DFT results

Formula  Space group  Case  Method  Remark  Result  expt.
rhombohedral double perovskite Ba2BiTaO6  -  biaxially strained by -1% in the (0001) plane  GW (G0W0@PBE)  -  calculated lowest direct bandgap 3.567 eV  Ba2BiTaO6 (R-3): band gap = 3.2 eV (film, 40 nm, optical absorption)
ordered Cd0.8Zn0.2Se  I-4m2  -  rSCAN  -  cell volume per atom 27.5 Å³/atom  -
SnGe3Se2Te2  Pm  -  r2SCAN+rVV10  without LO-TO splitting  ω_max(Γ) 210 cm^-1  -
La3TiAl2O9  P4/mmm  -  DFT-PBEsol  doubtful  largest local magnetic moment (spin contribution) 0.462 μB  -
ZrTi2Cr2N5  R3m  uniaxially strained by +3% along [0001]  DFT-PBE  -  cell volume per atom 9.9 Å³/atom  -
Co2PtNi5  P4/mmm  -  DFT-PBEsol  -  calculated density 11.36 g/cm3; average distance from each atom to its closest neighbor 2.462 Å; lattice parameter a 5.019 Å; c-axis length 3.519 Å; mean bond length between the Co site and its 12 nearest neighbours 2.503 Å  -
Cr2WMoN4  P3m1  biaxially strained by -3% in the (0001) plane  SevenNet-l3i5 (machine-learned potential)  -  elastic strain energy 35.58 meV/atom; half-trace of the in-plane stress tensor (compression negative) -20.41 GPa  -
InGa2AlSb4  R3m  -  DFT-r2SCAN  -  E_f -0.23 eV per atom  -
Na4Au2CTe  Amm2  fixed Na4Au2CSe cell  DFT-PBEsol  -  average distance from each atom to its closest neighbor 2.482 Å; mean bond length between the Te site and its 6 nearest neighbours 2.816 Å  -
Na2SeO  P-6m2  -  GW (G0W0@PBE)  -  calculated energy gap 1.46 eV  -
ordered GeTe0.5Se0.5  -  2D sheet, uniaxial strain of +1% parallel to the shortest primitive vector  RPBE  doubtful  VBM depth below vacuum 4.31 eV  -
TiMo3N4  P2/m  fixed HfMo3N4 cell  DFT-PBE  -  DOS within ~0.2 eV of EF 0.484 states/eV per atom  -
InGaAl2P4  P-42m  -3.6% uniaxial strain along [001], other dimensions held  HSE06@PBE  -  calculated lowest direct bandgap 2.297 eV  -
S  P3121  -  PET-MAD-S 1.6 (machine-learned potential)  doubtful: it relaxed to a cell whose proportions differ from the given one's by over 8%  bulk modulus K 10 GPa  S (orthorhombic, Fddd): bulk modulus = 7.7 GPa
B2NP  P-6m2  -  DFT (LDA)  -  lowest zone-centre optic mode frequency (negative when imaginary) -239.3 cm^-1  -
Bi2SbSe3  P3m1  +2% biaxial strain in (0001), no Poisson relaxation  PBE+D3(BJ)  -  average distance from each atom to its closest neighbor 2.933 Å; shortest Bi–neighbor distance in the first coordination shell 2.893 Å; largest Bi–ligand distance in the first coordination shell 3.103 Å  -